Simulation summary

AgAlSSe (010) (#9), 8.3 Å thick film by GGA-PBE => EA 3.96 eV
InGaN<sub>2</sub> (010) (#8), 8.4 Å thick film by PW91 => theoretical electronic band gap 0.86 eV [experiment: In0.5Ga0.5N (alloy, wurtzite, P63mc): band gap = 1.75 eV (film, 295 K, optical absorption)]
InGa3AlSb5 (Imm2), neutral Ga vacancy (site 1 of 3), 30-atom cell by GGA-PBE => average displacement of first-nearest-neighbor atoms away from the defect site -0.327 angstrom, largest host-atom relaxation distance 0.412 angstrom
HfZr3O8 (I-42m), neutral Zr vacancy (site 1 of 2), 24-atom cell, from the pure elements by GGA-PBEsol => energy of formation 16.88 eV
SnGeS2, Al substituting for Sn in a sheet, 25% Al by GGA-PBE => cell spin magnetic moment 1 μB, maximum spin magnetic moment on a single atom 0.162 μB
rock-salt SrSe, neutral Se<sub>i</sub>, 32-atom simulation cell by r²SCAN => largest host-atom relaxation distance 0.531 angstrom
Al3P2As (Imm2), (010) surface, 11.8 Å film by HSE06@PBE => EA 4.16 eV
ScInSi2O7 (C2), Cd substituting for In, 1 in 4 by PBE0 => theoretical max. energy gap near E<sub>F</sub> 4.931 eV, theoretical energy gap between occupied and unoccupied states 1.089 eV, cell spin magnetic moment 1 μB, maximum spin magnetic moment on a single atom 0.195 μB
orthorhombic CrB (001), 7.2 Å thick film by rev-vdW-DF2 => electronic DOS in a window of about ±0.2 eV centered on the Fermi energy 0.854 states/eV per atom, spin polarization P close to the Fermi level 14.37 %, maximum spin magnetic moment on a single atom 1.242 μB
MoSeTe (#187), Sb<sub>Mo</sub> (next to 6 Te), sublattice concentration 1/8 by rev-vdW-DF2 => theoretical energy gap between occupied and unoccupied states 0.000 eV
PbSiGe<sub>2</sub> (11-20) (#160), 8.3 Å thick film by GGA-PBE => workfunction 4.30 eV
zinc-blende ZnSe (#216) by GGA-PBEsol => volume 22.4 Å³/atom [experiment: volume = 22.55 Å³/atom (diffraction)]
SnSiO<sub>4</sub> (010) (#18), 9.8 Å thick film by r2SCAN+rVV10 (remark: doubtful: it includes the strain energy of another functional's geometry) => surface energy 1.39 J/m2
Al<sub>6</sub>As<sub>4</sub>SbP (010) (#8), 18.4 Å thick film by PET-OMat-S (machine-learned potential) => surface energy 0.70 J/m2
CdAl2HfO6 (P-3m1) by GGA-PBE => compression modulus 172 GPa
SnSi<sub>5</sub>C<sub>6</sub> (#146), In<sub>Si</sub> (site 1 of 3), with 20% indium by GGA-PBEsol => lattice parameter along the a axis 5.590 angstrom, c lattice constant 16.12 angstrom, ⟨d⟩ from the doped site to its 4 NNs 2.156 angstrom, change in average atomic volume 8.216 %
alpha-CsCl (110), 8.6 Å thick film by WC => ionization energy 5.37 eV [experiment: CsCl (Pm-3m): ionisation energy = 7.71 eV (photoelectric threshold)]
Rb<sub>2</sub>AgInBr<sub>5</sub>Cl (#107) by PET-MAD-S 1.6 (machine-learned potential) (remark: doubtful: the cell and its end members may not have kept one structure) => ΔH<sub>mix</sub> relative to Rb<sub>2</sub>AgInBr<sub>6</sub> (Fm-3m) and Rb<sub>2</sub>AgInCl<sub>6</sub> (Fm-3m) 2.375 meV per atom
Co<sub>3</sub>NiFe<sub>4</sub> (#229), Zn<sub>Ni</sub>, sublattice concentration 1/4 by GGA-PBE => lattice parameter along the a axis 5.703 angstrom, ⟨d⟩ from the doped site to its 8 NNs 2.498 angstrom, change in average atomic volume 0.465 %
PbCdSSe (11-20) (#160), 4.2 Å thick film by PET-MAD-S 1.6 (machine-learned potential) => surface energy 0.31 J/m2
hexagonal VSi<sub>2</sub> (0001), 12.6 Å thick film by PET-OMat-S (machine-learned potential) => surface energy 1.98 J/m2
Pb<sub>3</sub>Cd<sub>2</sub>Te<sub>5</sub> (100) (#12), 12.8 Å thick film by PET-OMAD-S (machine-learned potential) => surface energy 0.35 J/m2
Pd6Ge2Si (P3), Al substituting for Ge (9-fold site), 1 in 6 by GGA-PBE => electronic DOS in a window of about ±0.4 eV centered on the Fermi energy 0.264 states/eV per atom
tetragonal γ-LiAlO<sub>2</sub> (001), 4.7 Å thick film by RPBE => EA 2.34 eV